Compound	Space group	Case	Functional	Remark	Result	expt.
Sn2S3Se	Pm	freestanding sheet, 4 layers	PBE+D3(BJ)	-	cleavage energy 0.33 J/m^2	-
Mg2SnSiN4	Pc	neutral vacancy on the N sublattice (VN) (site 1 of 4), 32-atom cell	r2SCAN+D3(BJ)	-	total spin moment ms of the cell 1 μB; largest local magnetic moment (spin contribution) 0.142 μB	-
rock-salt ZrC	Fm-3m	neutral C vacancy, 32-atom cell	PBE	-	electronic density of states near the Fermi level (within about 0.4 eV) 0.224 states/eV per atom	-
germanium dioxide (GeO2)	Pa-3	(001) surface, 9.5 Å film	HSE06@PBE	-	calculated Eg 3.64 eV	bulk GeO2 (rutile, P42/mnm): band gap 4.68 eV
NaCl-type lanthanum arsenide	-	Sn replacing As (SnAs), 6.25% Sn	PBEsol	doubtful	electronic density of states near the Fermi level (within about 0.4 eV) 0.266 states/eV per atom	-
InGaSSe	R3m	sheet, 1 layer	HSE06	doubtful	IP 6.36 eV	-
PtNiSi2(110) surface	P4mm	4.6 Å film	revPBE	doubtful: it includes the strain energy of another functional's geometry	surface energy σ 0.71 J/m^2	-
Na6ZnSn2	C2/m	(010) surface, 5.5 Å film	PBE	-	surface energy σ 0.28 J/m^2	-
InGaSeTe	P3m1	freestanding sheet, 1 layer	PBE+D3(BJ)	doubtful	IP 4.88 eV	-
MgZnCd4O6	C2	-	revPBE+D3(BJ)	-	reciprocal of the direction-averaged inverse hole effective mass 0.269 mₑ	-
NaCl-type lutetium bismuthide(001) surface	-	18.4 Å film	PBEsol	-	electronic density of states near the Fermi level (within about 0.2 eV) 0.156 states/eV per atom	-
TaMo3S8	Pmm2	neutral S-on-Mo antisite (SMo) (site 2 of 3), 24-atom cell	PBE+D3(BJ)	-	electronic density of states near the Fermi level (within about 0.4 eV) 0.368 states/eV per atom	-
CdHfAs2O8	I-4m2	-	PBEsol	-	cell volume per atom 12.2 A^3/atom	-
potassium hydrosulfide (KHS)	P21/m	(010) surface, 4.9 Å film	PBE	-	IP 4.97 eV	-
strontium titanate (SrTiO3)	P4/mbm	-	PBEsol	-	cell volume per atom 11.8 A^3/atom	SrTiO3 (Pm-3m): volume 11.91 Å³/atom (diffraction)
YSc2In2N5	Imm2	-	PBE	doubtful	reciprocal of the direction-averaged inverse hole effective mass 0.472 mₑ	-